At the DFT (PBEsol) level, an AgW₃(010) slab (Cmmm, no. 65) (6.6 Å thick) shows an electron work function of 4.8 eV. At the DFT (PBE) level, Br on the Se site (site 1 of 4) in a sheet of GaSb₃Se₄Te₂ (1 in every 8 substituted) (remark: doubtful) shows an electron work function of 4.2 eV. At the r2SCAN+SOC level, the (110) surface of IrCuAl2 (Cmme) (6.5 Å film) shows an electron work function of 4.8 eV. In the lab, NNb (phase not stated) shows a work function of 3.92 eV. At the DFT (PBE) level, a delta′-NNb(101̄0) slab (P6₃/mmc, no. 194) (10.3 Å thick) shows an electron work function of 3.7 eV. At the WC level, a (110) slab of MgN₂Ta (approximately 9 Å thick, {100} in cubic notation) (remark: doubtful) shows an electron work function of 2.8 eV. According to DFT (PBE), an orthorhombic NiSiTi(100) slab (6.1 Å thick) has an electron work function of 4.6 eV. According to DFT (PBE), a GeMoSi(100) slab (Pnma, no. 62) (9.3 Å thick) has an electron work function of 4.9 eV. According to DFT (PBEsol), an ordered Si₁.₅Ge₀.₅C(010) slab (Cc, no. 9) (10.1 Å thick) has an electron work function of 4.8 eV. According to DFT (PBE), a sheet of HfGe3Se6S2 has an electron work function of 5.8 eV. At the DFT (PBEsol) level, a PtRh(112̄0) slab (R3̄m, no. 166) (5.5 Å thick) shows an electron work function of 5.2 eV. According to DFT (PBE), an Al₂NiRu(110) slab (P4/mmm, no. 123) (8.4 Å thick) has an electron work function of 4.9 eV. At the PBE+D3(BJ) level, a 2D form of 2H-Br₂La (P6₃/mmc, no. 194) (3 monolayers) shows an electron work function of 4.0 eV. According to DFT (PBEsol), a MoRu(112̄0) slab (P6̄m2, no. 187) (5.5 Å thick) has an electron work function of 4.4 eV. In experiments on Sb (R-3m), the work function is 4.56 eV (approximate, photoelectric threshold). At the DFT (PBE) level, a rhombohedral Sb(101̄1) slab (R3̄m, no. 166) (7.2 Å thick) shows an electron work function of 4.5 eV. According to DFT (PBE), a CoSiV(010) slab (Pnma, no. 62) (8.8 Å thick) has an electron work function of 4.7 eV. At the DFT (r2SCAN) level, a NRe₃(112̄0) slab (P6̄m2, no. 187) (4.2 Å thick) shows an electron work function of 4.5 eV. At the DFT (r2SCAN) level, a C₃TaW₂(112̄0) slab (P6̄m2, no. 187) (7.3 Å thick) shows an electron work function of 4.5 eV. According to DFT (PBE), a Hf₂S(101̄0) slab (P6₃/mmc, no. 194) (11.7 Å thick) has an electron work function of 3.9 eV. Experimentally, PdSe2 (puckered pentagonal layered, Pbca) has a work function of 4.88 eV (film, 20 layers, Kelvin probe force microscopy). At the DFT (PBEsol) level, a pyrite-type PdSe₂(100) slab (12.6 Å thick) shows an electron work function of 4.9 eV. At the DFT (PBEsol) level, an Al₄Ni₃Pt(110) slab (P4/mmm, no. 123) (10.2 Å thick) shows an electron work function of 4.8 eV. When S2Ta (P-3m1) is measured, the work function is 5.2 eV. According to r2SCAN+D3(BJ), a 2D form of 1T-S₂Ta (3 monolayers) has an electron work function of 5.1 eV. At the DFT (r2SCAN) level, a Ge₂IrPt(100) slab (Pmn2₁, no. 31) (7.4 Å thick) shows an electron work function of 4.8 eV. At the WC level, a (101̄0) slab of CoRe₃ (ca. 9 Å thick, outermost rhenium exchanged for molybdenum) shows an electron work function of 4.0 eV. According to DFT (PBE), the (010) surface of TaTiSi2 (Cmmm) (11.1 Å film) has an electron work function of 4.0 eV. Measurements on CoSi2 (Fm-3m) find a work function of 4.55 eV (polycrystal). According to DFT (PBEsol), the (110) surface of fluorite-type CoSi2 (Fm-3m) (9.4 Å film) has an electron work function of 5.0 eV. In experiments on Si2W (I4/mmm), the work function is 4.62 eV. At the DFT (PBEsol) level, a tetragonal Si₂W(001) slab (I4/mmm, no. 139) (15.6 Å thick) shows an electron work function of 4.5 eV. At the DFT (PBE) level, an ordered Hf₁.₅Ti₀.₅CN(110) slab (P4mm, no. 99) (9.1 Å thick) shows an electron work function of 3.0 eV. At the DFT (PBE) level, the (11-20) surface of HgSbTe2 (P-6m2) (10.3 Å film) shows an electron work function of 4.4 eV. At the DFT (PBE) level, a Cu₄Ni(101̄1) slab (R3̄m, no. 166) (6.5 Å thick) shows an electron work function of 4.6 eV. At the BLYP level, the (100) surface of TiNbO4 (I-4m2) (5.9 Å film) shows an electron work function of 3.2 eV. At the DFT (PBE) level, an ordered Sc₀.₅In₀.₅N(112̄0) slab (R3̄m, no. 166) (4.9 Å thick) shows an electron work function of 3.9 eV. At the DFT (LDA) level, a NiRuSi₄(100) slab (C2/m, no. 12) (12.5 Å thick) shows an electron work function of 5.1 eV.